DFT-r2SCAN predicts that MgHfN<sub>2</sub> (space group I4<sub>1</sub>/amd, #141) (+2.4% uniaxial strain along [100]) (remark: doubtful: two programs disagree under PBEsol) has a calculated bandgap of 1.18 eV.
DFT-HSE06 gives MgSn2HgSe4 (space group P2/m) a calculated bandgap of 0.00 eV.
rVV10 predicts that InSbSeTe<sub>2</sub> (space group C2/m, #12) (+2% uniaxial strain along [010]) has a calculated bandgap of 0.00 eV.
DFT-r2SCAN predicts that YScIn<sub>2</sub>N<sub>4</sub> (space group P-42m, #111) has a calculated bandgap of 1.15 eV.
DFT-PBEsol predicts that RhAsSe (space group P2<sub>1</sub>3, #198) (at 10 GPa) has a calculated bandgap of 1.01 eV.
revPBE0 gives K<sub>3</sub>RbAg<sub>2</sub>Bi<sub>2</sub> (space group Pm, #6) a calculated bandgap of 1.90 eV.
TM gives LaTa<sub>2</sub>Ir<sub>2</sub> (space group I4/mmm, #139) a calculated bandgap of 0.00 eV.
revTPSS gives Si<sub>2</sub>Ge<sub>3</sub> (space group C2/m, #12) a calculated bandgap of 0.49 eV. When Si0.4Ge0.6 (alloy, amorphous) is measured, the optical gap is 1.41 eV (film, hydrogenated alloy).
AK13 predicts that InAlS<sub>2</sub> (space group C2/c, #15) has a calculated bandgap of 1.04 eV.
HSE06+D3(BJ) gives 2H-TaSe2 (space group P63/mmc) (+1.6% uniaxial strain along [1-100], other dimensions held) a calculated bandgap of 0.00 eV. As measured, unstrained TaSe2 (P63/mmc) has a band gap of 0 eV (a metal, no gap).
DFT-r2SCAN predicts that Ir (+1.6% biaxial strain in the (111) plane, other dimensions held) has a calculated bandgap of 0.00 eV. In experiments on unstrained Ir (fcc, Fm-3m), the band gap is 0 eV (a metal, no gap).
HISS+SOC predicts that SrPtAuZn (space group R3m, #160) (on the lattice of SrPtCuZn) has a calculated bandgap of 0.00 eV.